compound, space group, case, method, remark, mean atomic volume [A^3/atom], experiment
Al₃AsSb₂, Imm2, at 1.5 GPa, PBEsol, -, 26.4, -
InCl, Cmcm, -, PBEsol, -, 27.6, InCl (P213): volume = 29.56 Å³/atom (diffraction)
clausthalite (PbSe), -, -1.2% uniaxial strain along [111], rSCAN, -, 29.3, "unstrained PbSe (Fm-3m): volume = 28.45 Å³/atom (120 K, diffraction)"
Cd₃In₃P₃Se₂S, Cm, -, r2SCAN, -, 26.6, -
Be2SSe, I-42d, at 12 GPa, r2SCAN, -, 14.1, -
V₃Hg, Pm3̄n, -, PBEsol, -, 14.5, -
Zr₂AuCu, P4/mmm, -, PET-OMat-S (machine-learned potential), doubtful: it relaxed to a cell whose proportions differ from the given one's by over 8%, 18.8, -
Li2PbO3, C2/c, -, PBEsol, -, 12.6, -